{"compound": "Mo2S3Te", "space_group": "Pm", "method": "rVV10", "remark": "without LO-TO splitting", "top optical phonon [cm⁻¹]": 412}
{"compound": "wulfenite (PbMoO4)", "space_group": "I41/a", "system": "at 6 GPa", "method": "B3LYP", "volume [Å³ per atom]": 15, "lab value": "PbMoO4 (I41/a) at ambient pressure: volume = 14.88 Å³/atom (diffraction)"}
{"compound": "Cr2VSiC4", "space_group": "P3m1, no. 156", "method": "MACE-MPA-0 (machine-learned potential)", "elastic constant C44 [GPa]": 61.21, "Poisson's ratio (Hill average)": 0.356, "longitudinal speed of sound in a polycrystal [km/s]": 6.946, "transverse speed of sound in a polycrystal [km/s]": 3.287, "elastic Debye temperature [K]": 508.1}
{"compound": "InCu2PdCo", "space_group": "P3m1, no. 156", "method": "DFT-PBEsol", "remark": "not the ground state", "net moment [μB per atom]": 0.3}
{"compound": "W2VMo3Cr2", "space_group": "I4mm", "method": "DFT (r2SCAN)", "energy of formation [eV per atom]": 0.1}
{"compound": "Mg2CaSr", "space_group": "C2/m, no. 12", "method": "HISS+SOC", "volume [Å³ per atom]": 35}
{"compound": "Zn5Mg2O7", "space_group": "R3m, no. 160", "method": "DFT-PBEsol", "calculated smallest direct gap [eV]": 0.996}
{"compound": "Mo2NbTa4", "space_group": "Cmmm, no. 65", "method": "TM", "volume [Å³ per atom]": 18}
{"compound": "RbFr2H3", "space_group": "I4/mmm, no. 139", "system": "-3% biaxial strain in the (100) plane", "method": "DFT-PBEsol", "lowest optical phonon at the zone centre (negative if imaginary) [cm⁻¹]": 21.68, "mean electronic relative permittivity": 3.684, "long-wavelength refractive index (mean over directions)": 1.919}
{"compound": "Sn2YLa", "space_group": "P4/mmm, no. 123", "method": "LDA (VWN)", "remark": "doubtful", "mean Fermi velocity [10⁵ m/s]": 2.897}
{"compound": "InAgMg2Se4", "space_group": "I-42m, no. 121", "system": "at 1 GPa", "method": "DFT (r2SCAN)", "remark": "without LO-TO splitting", "top optical phonon [cm⁻¹]": 288}
{"compound": "AlPS3Se", "space_group": "P1, no. 1", "method": "PBEsol0", "calculated smallest direct gap [eV]": 3.906}
{"compound": "nickel monoboride", "space_group": "I41/amd, no. 141", "method": "optB88-vdW", "volume [Å³ per atom]": 8, "lab value": "NiB (Cmcm): volume = 8.02 Å³/atom (diffraction)"}
{"compound": "Zn2In", "space_group": "R-3m, no. 166", "method": "hybrid DFT (HSE06)", "calculated band gap [eV]": 0.0}
{"compound": "V2Ta3", "space_group": "R-3m", "method": "GAM", "volume [Å³ per atom]": 16}
{"compound": "AgScO2", "space_group": "P63/mmc, no. 194", "system": "at 12 GPa", "method": "DFT-PBEsol", "calculated band gap [eV]": 2.3, "lab value": "AgScO2 (R-3m) at ambient pressure: optical gap = 3.8 eV (powder, diffuse reflectance)"}